First-principles data

AsC2V4Zn in P-6m2 by DFT-HSE06 -> elastic stiffness coefficient c33 312.2 GPa, elastic stiffness coefficient c44 144.7 GPa, ν (Hill average) 0.214, vL (polycrystal) 7.471 km s⁻¹, vt (polycrystal) 4.505 km s⁻¹, Debye characteristic temperature from elastic data 654.0 K
Pd7W in I4/mmm by PET-MAD-S 1.6 (machine-learned potential) -> heat of formation -0.07 eV atom⁻¹
Gd3Si2 in P4/mbm by DFT-PBEsol -> bulk elastic modulus 74 GPa
MoSe2Te2Ti in P3m1, +1.6% biaxial strain in the (0001) plane by rev-vdW-DF2 -> V/N 24.1 Å³ per atom
Al2LaNiRu in P4/nmm by DFT-r2SCAN -> N(E) within ~0.2 eV of EF 0.700 states/eV per atom
Ba4Pt in Pm-3m by MS-B86bl -> heat of formation -0.34 eV atom⁻¹
strontium metatantalate in P-31m, -1.2% biaxial strain in the (10-10) plane by MACE-MPA-0+D3(BJ) (machine-learned potential) -> V/N 14.3 Å³ per atom [lab value: unstrained SrTa2O6 (Pnma): volume = 13.12 Å³/atom (diffraction)]
PdRuTi6 in Pm-3 by DFT (LDA) (remark: without LO-TO splitting) -> highest-frequency Γ mode without LO–TO splitting 304 1/cm
Al2As2Ga3N3 in C2 by HSE12 -> calculated direct band gap 2.414 eV
CoGa5U in P4/mmm, +1.5% biaxial strain in the (001) plane by DFT-HSE06 -> N(E) within ~0.2 eV of EF 0.340 states/eV per atom, strain energy 4.893 meV/atom, mean in-plane stress σ∥ (positive = tensile) 3.061 GPa
Mg5SSeTe3 in R3m, +2.4% uniaxial strain along [1-100] by DFT-r2SCAN -> V/N 30.0 Å³ per atom
O5Sc2Sr2 in P4/mmm, -2% uniaxial strain along [100] by DFT-r2SCAN -> effective mass of electrons 0.75 m₀
Al4Co2RhRu in I4/mmm, -0.75% biaxial strain in the (001) plane by DFT-HSE06 -> N(E) within ~0.2 eV of EF 0.157 states/eV per atom, strain energy 1.887 meV/atom, mean in-plane stress σ∥ (positive = tensile) -3.440 GPa
ZnTa2O6 in P42/mnm, +0.5% biaxial strain in the (100) plane by B3PW91 -> strong-absorption onset (α = 10 μm⁻¹) 5.215 eV, R at 589 nm 13.83 %, refractive index at 589 nm 2.184, k at 589 nm 0.000, refractive index at 193 nm 2.894, k at 193 nm 1.409
C4H5N3Se in P-1 by PET-OMat-S+D3(BJ) (machine-learned potential) -> lowest q = 0 optical phonon frequency ν_opt (minus sign if imaginary) 30.47 1/cm
AuInSb4Sn4 in P2, at 4.5 GPa by DFT-r2SCAN -> calculated bandgap 0.00 eV